zincblende MgTe by PBEsol+D3(BJ) → calculated smallest valence-to-conduction band gap at the same k-point 2.710 eV; vs expt.: band gap 3.5 eV (quoted in the Experimental column of Table 1)
InLiSb (P-3m1) by B1WC → calculated smallest valence-to-conduction band gap at the same k-point 0.446 eV
ordered Mg0.75Hg0.25S (P-43m) by GW (G0W0@PBE) → calculated smallest valence-to-conduction band gap at the same k-point 3.212 eV
ordered Cs0.5Rb0.5H2N (Pm), under biaxial strain of +3% in the (001) plane, other dimensions fixed by DD-r²SCANH → calculated smallest valence-to-conduction band gap at the same k-point 5.207 eV
TiGeO4 (I-4m2), (001) plane strained biaxially by +1.2% by HSEsol → calculated smallest valence-to-conduction band gap at the same k-point 4.160 eV
FrKI2 (R-3m), +3% biaxial strain in the (0001) plane, other dimensions held by HSE06 hybrid DFT → calculated smallest valence-to-conduction band gap at the same k-point 4.452 eV
ordered Rb0.5Na0.5TaO3 (Fm-3m) by r2SCAN meta-GGA → calculated smallest valence-to-conduction band gap at the same k-point 2.606 eV
ordered LiSn0.5Ge0.5S2 (I-42m) by HSE06 hybrid DFT → calculated smallest valence-to-conduction band gap at the same k-point 2.448 eV
PtSnS2Se2 (P-3m1), (0001) plane strained biaxially by -1% by HISS → calculated smallest valence-to-conduction band gap at the same k-point 2.345 eV
ordered Mg0.2Zn0.8S0.2Se0.8 (R3m) by DD-PBE0 → calculated smallest valence-to-conduction band gap at the same k-point 2.680 eV
Ag2HgGeSe3Te (Cm), at 3 GPa by HSE12 → calculated smallest valence-to-conduction band gap at the same k-point 0.828 eV
AlGa3Sb2As2 (P3m1), at 4 GPa by r²SCANh → calculated smallest valence-to-conduction band gap at the same k-point 0.533 eV
ordered In0.5Ga0.5YN2 (R3m), +3.6% uniaxial deformation along [11-20], cell otherwise fixed by DD-r²SCANH → calculated smallest valence-to-conduction band gap at the same k-point 1.743 eV
ZnHgO2 (C2/c), -3% biaxial strain in the (001) plane by HSE06 hybrid DFT → calculated smallest valence-to-conduction band gap at the same k-point 2.309 eV
K2HOCl (P21/m), +1% uniaxial deformation along [001] by HSE06 hybrid DFT → calculated smallest valence-to-conduction band gap at the same k-point 5.489 eV
ordered Sc0.25In0.25Ga0.5N (C2/m), in the ScInAl2N4 lattice by vdW-DF-cx → calculated smallest valence-to-conduction band gap at the same k-point 2.071 eV
PbGe4SiN8 (R3m) by HISS → calculated smallest valence-to-conduction band gap at the same k-point 2.572 eV
Te2Se (R3m), at a pressure of 1 GPa by HSE06+D3(BJ) → calculated smallest valence-to-conduction band gap at the same k-point 0.889 eV
ordered Cd0.5Zn0.5S (P-4m2) by PBE0 → calculated smallest valence-to-conduction band gap at the same k-point 3.123 eV
ordered PbHf0.5Zr0.5O3 (P1) by HISS → calculated smallest valence-to-conduction band gap at the same k-point 4.468 eV
InB3N4 (Cm) by DD-RSH-CAM → calculated smallest valence-to-conduction band gap at the same k-point 2.120 eV
stannite-type SnZnCu2S4, +1.5% uniaxial deformation along [100] by r2SCAN meta-GGA → calculated smallest valence-to-conduction band gap at the same k-point 0.296 eV
TaAlBa2O6 (Fm-3m), in the Sr2AlTaO6 lattice by r2SCAN meta-GGA → calculated smallest valence-to-conduction band gap at the same k-point 4.252 eV
CaPbS2 (C2/m) by DFT (PBEsol) → calculated smallest valence-to-conduction band gap at the same k-point 1.903 eV